Simulation summary

formula  space group  system  measured  functional  remark  result
NaCl-type GaTe  -  uniaxially strained by -3% along [111], zero transverse strain  -  GGA-PBEsol  -  density of states within about 0.2 eV of the Fermi energy 0.377 states/eV per atom; mean Fermi speed 11.95 10⁵ m/s; strain energy per atom 5.388 meV atom⁻¹; σ_uniaxial (tensile > 0) -2.516 GPa
BrNa2O6Sc  R-3  at the lattice parameters of Na2ScO6I  -  r²SCAN  -  lowest zone-center optical phonon frequency (negative if imaginary) 70.40 cm-1
CSi3Sn4  P3m1  (0001)-plane biaxial strain: +2.25%  -  r²SCAN  -  density of states within about 0.2 eV of the Fermi energy 0.087 states/eV per atom; strain energy per atom 11.72 meV atom⁻¹; half-trace of the in-plane stress tensor (compression negative) 3.287 GPa
Al3Ga2Sb5  Imm2  -  -  DD-r²SCANH  -  computed energy band gap 1.38 eV
CO  Pnma  -  -  PBEsol+D3(BJ)  doubtful: it relaxed to a cell whose proportions differ from the given one's by over 8%  computed lowest direct bandgap 5.155 eV
HfMoS3Te  P3m1  -  -  HSE06+D3(BJ)  doubtful: the cells may be in different spin or electronic states, so their differences needn't come from the stated change; without LO-TO splitting  maximum zone-center phonon frequency (no LO-TO splitting) 468 cm-1
TaCo2B4  Immm  -  -  r²SCAN+rVV10  -  density of states within about 0.2 eV of the Fermi energy 0.243 states/eV per atom
Si6Ti2V  C222  -  -  GGA-PBEsol  -  room-temperature resistivity 13.6 μΩ cm
O2Si  P-3m1  -  O2Si (P42/mnm): optical gap 8.75 eV (single crystal, 290 K, optical absorption threshold)  B3PW91  -  computed lowest direct bandgap 9.012 eV
InSbSn  P63mc  +2.4% uniaxial deformation along [0001]  -  HSE  -  mean atomic volume 30.2 Å³/atom
Cs4Cd2SnSi  Amm2  -  -  GGA-PBEsol  -  lowest zone-center optical phonon frequency (negative if imaginary) 31.66 cm-1
As3PRh4Zr4  P-43m  -  -  DFT-LDA  -  mixing energy relative to ZrRhAs and ZrRhP in the F-43m structure 3.006 meV atom⁻¹